First-principles data

Within SCAN, As3N5 (C2/c) (at 20 GPa) is found to have an electron effective mass of 0.31 m_e. Within DFT (LDA), CsRb₂ReO₄ (I4̄, no. 82) is found to have a formation energy of -1.9 eV/atom. TiSTe (I2₁2₁2₁, no. 24) was studied in DFT-PBEsol (remark: doubtful: the gap is so narrow that the bands may be inverted), where its hole mass (harmonic mean over directions) equals 0.397 m_e. Within DFT-HSE06, Cu₃BrI₂ (Imm2, no. 44) is found to have a computed smallest direct gap of 2.546 eV. Within DFT-PBEsol, Hg₂PoTe (P4/mmm, no. 123) (+1% uniaxial strain along [110]) is found to have a lowest optical phonon at the zone centre (negative if imaginary) of 17.07 cm⁻¹. In experiments on unstrained Ta2O5 (Pmmm), the volume is 12.73 Å³/atom (diffraction). Within DFT-r2SCAN, B-Ta₂O₅ (C2/c, no. 15) (+2% biaxial strain in the (100) plane) is found to have a volume of 12 Å³/atom. Within DFT-r2SCAN, Pb₂SnZr₃O₉ (Cmmm, no. 65) is found to have an onset of strong absorption (10 per μm) of 3.474 eV, a reflectance at 589 nm of 20.93 %, a refractive index at 589 nm of 2.687, an extinction coefficient at 589 nm of 0.000, a refractive index at 193 nm of 2.405 and an extinction coefficient at 193 nm of 1.904. Within r2SCAN+SOC, Ta₅Pd (C2/m, no. 12) is found to have a density of states within about 0.2 eV of the Fermi level of 0.711 states/eV per atom. Nb₂MoO₈ (Cmm2, no. 35) was studied in DFT-PBEsol, where its lowest optical phonon at the zone centre (negative if imaginary) equals -275.8 cm⁻¹, its onset of strong absorption (10 per μm) equals 2.661 eV, its reflectance at 589 nm equals 24.98 %, its refractive index at 589 nm equals 2.998, its extinction coefficient at 589 nm equals 0.025 and its refractive index at 193 nm equals 1.543. Within DFT-HSE06, MnRhCoGe (F4̄3m, no. 216) (+1% uniaxial strain along [111]) is found to have a computed band gap of 0.0 eV. Within DFT-r2SCAN, Hf2PdAs4 (P-4m2) is found to have a computed band gap of 0.0 eV. Ca₂Rh₃Pt (R3̄m, no. 166) was studied in optB88-vdW, where its lowest optical phonon at the zone centre (negative if imaginary) equals 80.29 cm⁻¹. Within DFT-PBEsol, NbSi (Amm2, no. 38) is found to have a formation energy of -0.4 eV/atom. Within DFT (LDA), FeN₃O₃Br (P6₃mc, no. 186) (remark: doubtful) is found to have a hole mass (harmonic mean over directions) of 3.307 m_e. Within DFT-PBEsol, RbTiBr₃ (P6₃/mmc, no. 194) (-2.4% biaxial strain in the (11-20) plane, other dimensions held) is found to have a density of states within about 0.2 eV of the Fermi level of 0.454 states/eV per atom, a largest spin moment on one atom of 0.992 μB, an energy relative to the unstrained cell of 6.224 meV/atom and a mean in-plane stress, positive in tension of -1.452 GPa. MoWIr₂Co₄ (Amm2, no. 38) was studied in DFT-PBEsol, where its magnetic moment equals 0.2 μB/atom. Cu₂CdSnSeTe₃ (Aem2, no. 39) was studied in DFT-PBEsol, where its formation energy equals -0.2 eV/atom. AlB2-type HfB₂ (+3% uniaxial strain along [1-100], other dimensions held) was studied in r2SCAN-L, where its density of states within about 0.2 eV of the Fermi level equals 0.108 states/eV per atom, its energy relative to the unstrained cell equals 15.25 meV/atom and its uniaxial stress, positive in tension equals 16.39 GPa. Within DFT (LDA), IrPtNiSi3 (Pmm2) (remark: doubtful: it includes the strain energy of another functional's geometry) is found to have a formation energy of -0.4 eV/atom. Within OFR2, ZrRhGa (P63/mmc) is found to have a formation energy of -0.8 eV/atom. La₂AsBi (P4/mmm, no. 123) was studied in DFT-HSE06, where its computed band gap equals 0.0 eV. InSb₄Te₇ (P3̄m1, no. 164) (+1.6% biaxial strain in the (0001) plane) was studied in optB88-vdW, where its density of states within about 0.4 eV of the Fermi level equals 0.269 states/eV per atom. V₇Mo₂ (C2/m, no. 12) (+2.25% biaxial strain in the (100) plane) was studied in PET-MAD-S 1.6 (machine-learned potential), where its volume equals 14 Å³/atom. Within DFT-r2SCAN, HfAuCuIn (F4̄3m, no. 216) (on the lattice of HfPdCuIn) is found to have a Poisson's ratio (Hill average) of 0.389.